Computed values

With r²SCAN, we obtain for trigonal BaZn₇O₈ in P3m1 an electron effective mass of 0.22 m₀.
With r2SCAN+D3(BJ), we obtain for Hf2SSe3 in P3m1 (-1% biaxial strain in the (0001) plane) a unit-cell edge length a of 3.676 Å, a lattice constant c of 12.29 Å, a density of 7.227 g/cm³, a mean NN distance of 2.612 Å, a smallest first-neighbour distance of sulfur of 2.534 Å and a maximum distance from S to its first-shell neighbors of 2.534 Å.
With r2SCAN-L, we obtain for rhombohedral Nb₂Mo₃ in R3̄m (remark: doubtful: it includes the strain energy of another functional's geometry) a formation enthalpy of -0.1 eV per atom.
Calculations on monoclinic Ga₂Te₂ClBr in Cm (constrained to the Al₂Te₂ClBr lattice) with rVV10 yield an electron effective mass of 0.29 m₀.
With r²SCAN, we obtain for D022 VNi₃ a mean atomic volume of 11 Å^3/atom. Experiment gives it a volume of 11.31 Å³/atom (diffraction).
Calculations on C49 HfGe₂ with M06-SX yield a theoretical band gap of 0.0 eV. Measurements on it find a band gap of 0 eV (a metal, no gap).
With GGA-PBEsol, we obtain for tetragonal Ce₂Ir₃PdSi₄ in P4̄m2 a formation enthalpy of -1.0 eV per atom.
With GGA-PBEsol, we obtain for tetragonal CrCo₃ in I4/mmm (remark: doubtful) a DOS near EF (about ±0.2 eV) of 1.245 states/eV per atom, an average Fermi velocity of 2.441 10⁵ m/s, a spin polarisation of the electronic states near the Fermi level of -21.40 % and a largest atomic spin magnetic moment of 0.961 μB.
Calculations on tetragonal Cr₂Co₃Cu in P4/mmm (constrained to the Cr₂Rh₃Cu lattice) with GGA-PBEsol yield a mean NN distance of 2.510 Å and a mean Co-site bond distance (CN = 12) of 2.607 Å.
Calculations on cubic Ag₂CuSn in Fm3̄m (pressure: 4 GPa) with rSCAN yield a mean atomic volume of 17 Å^3/atom.
With MACE-MPA-0 (machine-learned potential), we obtain for gamma-MgH2 in Pbcn (+0.8% uniaxial strain along [010]) a strain-induced change in total energy of 0.140 meV/atom and a uniaxial stress (tension positive) of 0.552 GPa.
With SevenNet-l3i5 (machine-learned potential), we obtain for trigonal MgSb₂O₆ in P3̄1m a second-order elastic constant C44 of 44.48 GPa, a VRH Poisson's ratio of 0.279, a vL (polycrystal) of 5.859 km/s, a polycrystalline shear wave velocity of 3.244 km/s and a Debye temperature derived from elastic moduli of 467.2 K.
Calculations on orthorhombic Pt₃Ni₂Al in Cmmm with GGA-PBEsol yield a lowest Γ-point phonon frequency excluding acoustic modes (imaginary reported as negative) of 65.58 cm^-1.
With AM05, we obtain for InVF6 in Fm-3m a spin polarisation of the electronic states near the Fermi level of 100 % and a largest atomic spin magnetic moment of 1.862 μB.
With r²SCAN, we obtain for Hf5Zn4Al in P4/mmm (remark: doubtful: two programs disagree under PBEsol) a lattice constant c of 17.02 Å.
With r²SCAN, we obtain for tetragonal Ta₃Ni₄ in I4/mmm a DOS near EF (about ±0.2 eV) of 0.467 states/eV per atom.
Calculations on tetragonal YScGe in I4/mmm with PET-OMat-S (machine-learned potential) yield a formation enthalpy of -0.7 eV per atom.
With MACE-MPA-0 (machine-learned potential), we obtain for trigonal Zr₃NbAl₂C₂ in P3̄m1 (ordered, space group P3̄m1, 17% unlike pairs) a mean atomic volume of 17 Å^3/atom.
Calculations on Co2AlInO8 in P-1 (spins ferromagnetic) with GGA-PBEsol yield a mean atomic volume of 10 Å^3/atom.
Calculations on Ba2SrCu3As3 in R32 (+1% uniaxial strain along [11-20]) with r²SCAN yield a mean ε_trans of -0.215 %.
With rVV10, we obtain for triclinic C₁₂H₃₆Cl₁₂O₆S₆Tc₃ in P1̄ (pressure: 3 GPa) a mean atomic volume of 11 Å^3/atom.
With HSE06+D3, we obtain for triclinic C₆H₁₀Cl₄N₄Pt in P1̄ (pressure: 6 GPa) a theoretical min. direct gap of 4.051 eV.
Calculations on orthorhombic Ta₂Pd₂GeSi in Pmc2₁ with r²SCAN yield a density of 12.19 g/cm³, a mean NN distance of 2.497 Å, a unit-cell edge length a of 3.739 Å, a b lattice parameter of 7.568 Å, a lattice constant c of 6.505 Å and a mean Pd-site bond distance (CN = 4) of 2.461 Å.
With r2SCAN+D3(BJ), we obtain for monoclinic C₁₀H₄F₃NO₂S in P2₁/c a unit-cell edge length a of 5.949 Å, a b lattice parameter of 21.75 Å, a lattice constant c of 8.692 Å, a density of 1.876 g/cm³, a mean NN distance of 1.266 Å and a lattice angle β of the conventional cell of 125.3 degrees. In experiments on it, a = 6.012 Å (single crystal, 120 K, single-crystal X-ray diffraction, on the paper's own axes).